Bi2Te3 (R-3c) | HSE06 | theoretical minimum direct band gap: 1.114 eV; vs lab value: Bi2Te3 (R-3m): smallest direct gap = 0.18 eV
monoclinic MoNb3W4 (Cm) | PET-MAD-S 1.6 (machine-learned potential) (remark: without LO-TO splitting) | top zone-centre optical mode: 231 1/cm
tetragonal N3Rb (P4/mmm) | PBEsol (remark: without LO-TO splitting) | top zone-centre optical mode: 2123 1/cm; vs lab value: N3Rb (I4/mcm): highest zone-centre phonon = 2008 cm⁻¹ (infrared)
Ga3AlPN3 (Pm) | optB88-vdW (remark: doubtful: it includes the strain energy of another functional's geometry) | ΔE_mix vs. Pmm2 Ga3AlN4 and Pmm2 Ga3AlP4: 158.9 meV atom⁻¹
cubic O8Sr6Zr (Fm-3m), +1.5% uniaxial strain along [111] | CAM-B3LYP | theoretical minimum direct band gap: 8.293 eV
trigonal S2Se4Zr3 (P3m1) | r2SCAN+D3(BJ) | softest optical mode frequency at q = 0 (negative if unstable): 21.79 1/cm
TeSe3O8 (Pm) | PBEsol | hole conductivity effective mass (directional harmonic mean): 1.816 m_e
tetrataenite (FeNi), +3% uniaxial strain along [100], other dimensions held | r2SCAN+SOC | theoretical energy band gap: 0.0 eV
monoclinic CdHgSTe (Cm) | Stillinger-Weber (force field) | incompressibility: 52 GPa
tetragonal Al3CuRu2 (P4/mmm) | SevenNet-l3i5 (machine-learned potential) | ΔEf: -0.6 eV atom⁻¹
monoclinic LaNa2S3ScSe (Pm), -1% biaxial strain in the (010) plane | PBEsol | energy difference ΔE with respect to the unstrained lattice: 1.333 meV atom⁻¹ | average in-plane stress (tensile positive): -0.941 GPa
Y2Sb (P4/nmm) | MS-PBEl | density of states within about 0.2 eV of the Fermi energy: 0.761 states/eV per atom
tetragonal Cu4Rh (I4/m) | optB88-vdW | density of states within about 0.4 eV of the Fermi energy: 0.626 states/eV per atom
MgHfZrPd (P4mm) | r2SCAN | bulk resistivity at room temperature: 18 micro-ohm cm
rhombohedral AgLaTe2 (R-3m) | SCAN+rVV10 | volume per atom: 31 Å³ per atom
LiScSSe (Cc) | PBEsol | mean high-frequency relative permittivity: 5.011 | long-wavelength refractive index n∞ averaged over polarisation directions: 2.239
rutile GeO2, +3% shear strain between [001] and [110] | r2SCAN (remark: without LO-TO splitting) | top zone-centre optical mode: 856 1/cm; vs lab value: unstrained GeO2 (rutile-type, P42/mnm): highest zone-centre phonon = 873 cm⁻¹ (300 K, micro-Raman spectroscopy)
tetragonal Br5ClCs2Si (I4mm) | PET-OMAD-S+D3(BJ) (machine-learned potential) (remark: without LO-TO splitting) | top zone-centre optical mode: 387 1/cm
trigonal Al3NiRu2 (P-3m1) | PBEsol | volume per atom: 13 Å³ per atom
trigonal CHf2N5Nb4 (P3m1) | PBEsol | softest optical mode frequency at q = 0 (negative if unstable): 86.50 1/cm
tetragonal KLi2O4V (I-42m) | PBEsol | softest optical mode frequency at q = 0 (negative if unstable): 157.0 1/cm | mean high-frequency relative permittivity: 3.240 | long-wavelength refractive index n∞ averaged over polarisation directions: 1.800 | optical birefringence (extraordinary minus ordinary): 0.041
Zn5S2Se3 (Imm2) | r2SCAN | softest optical mode frequency at q = 0 (negative if unstable): 56.43 1/cm
tetragonal Br4CsH2K (I422) | SevenNet-0+D3(BJ) (machine-learned potential) | softest optical mode frequency at q = 0 (negative if unstable): -487.9 1/cm
SrGeN2O8 (C2/m) | PBEsol (remark: doubtful) | hole conductivity effective mass (directional harmonic mean): 2.010 m_e